Calculated properties

Calculations on rhombohedral Au2O3I (space group R-3m) (under 8 GPa) with PET-OMAD-S (machine-learned potential) yield a V/N of 15.3 Å³/atom.
Calculations on tetragonal Cs2NaInI6 (space group P4/mmm) with PET-MAD-S 1.6 (machine-learned potential) yield a V/N of 44.7 Å³/atom.
Calculations on orthorhombic KScSn2O6 (space group Amm2) with LDA yield a V/N of 12.7 Å³/atom.
Calculations on orthorhombic CsGaOSe (space group Pmm2) with PBE yield a V/N of 26.7 Å³/atom.
Calculations on monoclinic Mo3ReS8 (space group Pm) with PBE+D3(BJ) yield a V/N of 17.1 Å³/atom.
With SevenNet-l3i5 (machine-learned potential), we obtain for tetragonal Li4Ti2PbSiO10 (space group P-4m2) a V/N of 11.7 Å³/atom.
Calculations on monoclinic ordered Hf0.5Zr0.5O2 (space group Pc) with MACE-MPA-0 (machine-learned potential) yield a V/N of 12.0 Å³/atom.
Calculations on orthorhombic PtCoGeSi (space group Pmc21) (uniaxial [100] strain of -1.5%) with SevenNet-l3i5 (machine-learned potential) yield a V/N of 14.3 Å³/atom.
Calculations on trigonal ordered Cd0.5Zn0.5Se (space group P3m1) (under 4 GPa) with PW91 yield a V/N of 25.1 Å³/atom.
With PBE, we obtain for Cd2PCl (space group P3m1) a V/N of 29.4 Å³/atom.
Calculations on orthorhombic CoPdNiSi6 (space group Imm2) (uniaxial [010] strain of +0.8%) with MACE-MPA-0 (machine-learned potential) yield a V/N of 14.1 Å³/atom.
Calculations on zinc-blende AlAs (space group F-43m) (+1.5% biaxial strain in the (001) plane) with PET-OMat-S (machine-learned potential) yield a V/N of 23.9 Å³/atom. When unstrained AlAs (F-43m) is measured, the volume is 22.67 Å³/atom (diffraction).
With PBEsol, we obtain for trigonal ordered Cd0.5Zn0.5S (space group P3m1) (25% unlike-species pairs, P3m1 ordering) a V/N of 21.9 Å³/atom.
With PBEsol, we obtain for hexagonal MnNiP (space group P-62m) a V/N of 10.9 Å³/atom.
With PBE, we obtain for hexagonal CsMnI3 (cesium manganese triiodide) (space group P63/mmc) a V/N of 42.3 Å³/atom. Experimentally, it has a volume of 40.42 Å³/atom (diffraction).
With LDA, we obtain for trigonal ZrSnS4 (space group P-3m1) a V/N of 21.1 Å³/atom.
Calculations on trigonal SnPb5C4Ge2 (space group P3m1) (under 2 GPa) with PBEsol yield a V/N of 20.7 Å³/atom.
Calculations on Sc5In2N7 (space group I4/mmm) (-1% biaxial strain in the (110) plane) with PBE yield a V/N of 11.8 Å³/atom.
Calculations on GeTi3O8 (space group P312) with r2SCAN (remark: doubtful: the cells may differ in a second way, such as a distortion that only some of them made, so their differences needn't come from the stated change) yield a V/N of 22.8 Å³/atom.
With r2SCAN, we obtain for rhombohedral InAlO3 (space group R32) (uniaxial [0001] strain of +1.5%) a V/N of 10.6 Å³/atom.
Calculations on tetragonal ordered InP0.8As0.2 (space group I-4m2) with PBE+D4 yield a V/N of 26.4 Å³/atom.
With PET-MAD-S 1.6 (machine-learned potential), we obtain for cubic potassium hexabromostannate(IV) (under biaxial strain of -0.5% in the (110) plane) a V/N of 32.8 Å³/atom.
With MACE-MPA-0 (machine-learned potential), we obtain for monoclinic InLiSe (space group C2/m) a V/N of 28.6 Å³/atom.
Calculations on InBAl2P4 (space group Pm) with LDA yield a V/N of 18.7 Å³/atom.
With r2SCAN, we obtain for monoclinic Sc3Ga2Al3N8 (space group Cm) a V/N of 9.8 Å³/atom.
Calculations on Mo2CoNiSi8 (space group P2/m) with SCAN yield a V/N of 14.1 Å³/atom.
With MACE-MPA-0 (machine-learned potential), we obtain for rock salt titanium monocarbide (uniaxial [001] strain of -1%) a V/N of 10.1 Å³/atom. As measured, unstrained TiC (Fm-3m) has a volume of 10.13 Å³/atom (diffraction).
With PET-MAD-S 1.6+D3(BJ) (machine-learned potential), we obtain for Mo4SSe7 (space group Pm) (-1.2% uniaxial strain along [100]) a V/N of 20.2 Å³/atom.
With MACE-MPA-0 (machine-learned potential), we obtain for TaMoC2 (space group R-3m) a V/N of 10.9 Å³/atom.
With PET-OMat-S (machine-learned potential), we obtain for monoclinic Pb2Sn4S3Se3 (space group Pm) a V/N of 27.3 Å³/atom.
With LDA, we obtain for tetragonal PbO (lead monoxide) (space group P4/nmm) a V/N of 19.4 Å³/atom. Experimentally, PbO (P4/nmm) has a volume of 19.64 Å³/atom (diffraction).
With rVV10, we obtain for trigonal Cd2FeClBr5 (space group P3m1) a V/N of 27.2 Å³/atom.